formula & symmetry & system & theory & remark & result & lab value \\
\hline
C$_4$H$_5$N$_3$Se & P$\bar{1}$, no. 2 & - & PET-OMat-S+D3(BJ) (machine-learned potential) & without LO-TO splitting & highest phonon wavenumber at q = 0 (without LO–TO splitting) 3117 cm-1 & - \\
CaTiAs$_2$O$_8$ & C2/m, no. 12 & - & HSE06+BSE & - & 50th-percentile optical transition energy 7.772 eV & - \\
Rh$_4$Co$_5$Ni & P$\bar{6}$m2, no. 187 & - & LDA (VWN) & - & near-Fermi-level density of states (DOS, window half-width ≈ 0.2 eV) 1.298 states/eV per atom; spin polarisation in the vicinity of the Fermi level -10.42 %; largest local magnetic moment (spin contribution) 1.714 Bohr magnetons & - \\
Ag$_2$ZnSi$_2$ & C2/m, no. 12 & - & r²SCAN & - & near-Fermi-level density of states (DOS, window half-width ≈ 0.2 eV) 0.300 states/eV per atom & - \\
Ni$_7$Zn$_3$ & C2/m, no. 12 & spin polarization neglected & r²SCAN & - & calculated band gap 0.00 eV & - \\
Nb3W5 & Im-3m & - & HSE06 & - & near-Fermi-level density of states (DOS, window half-width ≈ 0.2 eV) 0.426 states/eV per atom & - \\
ZrTa$_2$Si$_2$ & P4/mbm, no. 127 & - & r2SCAN-L & - & volume per atom 16.5 Å3/atom & - \\
HfV$_2$WO$_{10}$ & P4, no. 75 & 2.5 GPa & r²SCAN & - & volumetric change -5.726 % & - \\
SrFeBi2O6 & R3 & spins up-up-down & MS-B86bl & - & net spin moment 0.13 μ_B/atom & - \\
CuMoF6 & R-3 & - & PBEsol & - & near-Fermi-level density of states (DOS, window half-width ≈ 0.2 eV) 0.758 states/eV per atom; spin polarisation in the vicinity of the Fermi level 100 %; largest local magnetic moment (spin contribution) 0.808 Bohr magnetons & - \\
SiH4 & I-43m & -0.8% biaxial strain in the (111) plane & r2SCAN+D3(BJ) & doubtful & effective mass of electrons 0.87 m_e & - \\
DyPtSb & I$\bar{4}$m2, no. 119 & - & PBEsol & - & net spin moment 0.00 μ_B/atom & - \\
Zn$_5$HgSe$_6$ & P1, no. 1 & - & r2SCANh & - & calculated E$_g$ (direct) 1.551 eV; 50th-percentile optical transition energy 5.170 eV & - \\
VRh & P4/mmm & at 3 GPa & AM05 & - & near-Fermi-level density of states (DOS, window half-width ≈ 0.2 eV) 1.058 states/eV per atom; mean Fermi velocity ⟨v$_F$⟩ 4.510 10⁵ m/s & - \\
In7Pb5 & Pmm2 & - & PET-MAD-S 1.6 (machine-learned potential) & - & ΔE$_f$ 0.01 eV/atom & - \\
ordered Mo$_2$In$_{0.5}$Al$_{0.5}$C & P$\bar{6}$m2, no. 187 & - & r²SCAN & - & theoretical density 8.194 g/cm3; avg. NN distance r$_{NN}$ 2.306 angstrom; unit-cell edge length a 3.062 angstrom; c 13.72 angstrom; Mo-site bond length averaged over the 3 nearest neighbours 2.119 angstrom & - \\
Bi$_2$Si$_3$O$_9$ & P6$_3$/m, no. 176 & -1.2% axial strain in the [1$\bar{1}$00] direction & PET-OMAD-S (machine-learned potential) & - & volume per atom 13.7 Å3/atom & - \\
AlB$_4$N$_2$P$_3$ & R3m, no. 160 & - & GFN1-xTB (tight binding) & - & near-Fermi-level density of states (DOS, window half-width ≈ 0.2 eV) 0.089 states/eV per atom & - \\
BaScCoO6 & P312 & on the lattice of BaScIrO6 & PBEsol & - & net spin moment 0.44 μ_B/atom & - \\
Rb2SnH5F & I4mm & - & PBEsol & - & reciprocal of the direction-averaged inverse hole effective mass 0.949 m_e & - \\
C$_3$Se$_2$ & Cmce, no. 64 & - & PBEsol+D3(BJ) & - & reciprocal of the direction-averaged inverse hole effective mass 0.621 m_e & - \\
HgMoO$_4$ & C2/c, no. 15 & - & PET-OMat-S (machine-learned potential) & - & volume per atom 14.8 Å3/atom & volume = 13.58 Å³/atom (diffraction) \\
V7Ni & I4/mmm & - & MACE-MPA-0 (machine-learned potential) & without LO-TO splitting & highest phonon wavenumber at q = 0 (without LO–TO splitting) 263 cm-1 & - \\
ordered Sc$_3$Al$_{0.5}$Ga$_{0.5}$O & Fmmm, no. 69 & -1% axial strain in the [010] direction & r²SCAN & - & distance from Ga to its farthest first-shell neighbor 3.293 angstrom; mean transverse strain ε$_{trans}$ 0.274 % & - \\
CoNi & R$\bar{3}$m, no. 166 & - & MS1 & - & near-Fermi-level density of states (DOS, window half-width ≈ 0.2 eV) 0.988 states/eV per atom; mean Fermi velocity ⟨v$_F$⟩ 3.876 10⁵ m/s; spin polarisation in the vicinity of the Fermi level -71.04 %; largest local magnetic moment (spin contribution) 1.841 Bohr magnetons; energy relative to the P4/mmm phase 67.95 meV/atom & CoNi (Fm-3m): ordered moment = 1.8 μB (for Co, neutron diffraction) \\
MnRu$_2$Ga & R$\bar{3}$m, no. 166 & +1.5% equibiaxial strain in (10$\bar{1}$0), other strain components zero & PBEsol+DMFT & - & calculated band gap 0.00 eV & - \\
C$_2$H$_6$Cd & P2$_1$/c, no. 14 & 2 GPa & HSE06+D3(BJ) & - & calculated band gap 4.96 eV & - \\
Ca7Bi3O2 & I4/mmm & - & HSE06 & - & volume per atom 25.5 Å3/atom & - \\
Ba$_2$ScAuSe$_6$ & Fm$\bar{3}$m, no. 225 & - & MACE-MPA-0 (machine-learned potential) & - & ΔE$_f$ -1.02 eV/atom & - \\
15R-SiC & - & +1.6% axial strain in the [1$\bar{1}$00] direction & mBJ & - & effective mass of electrons 0.38 m_e & unstrained SiC (15R, R3m): electron mass = 1 m_e \\
Al6NP3As2 & Pm & - & MACE-MPA-0+D3(BJ) (machine-learned potential) & - & ΔE$_f$ -0.56 eV/atom & - \\
La$_5$Ge$_4$ & C2/m, no. 12 & - & HISS & - & near-Fermi-level density of states (DOS, window half-width ≈ 0.2 eV) 0.452 states/eV per atom & - \\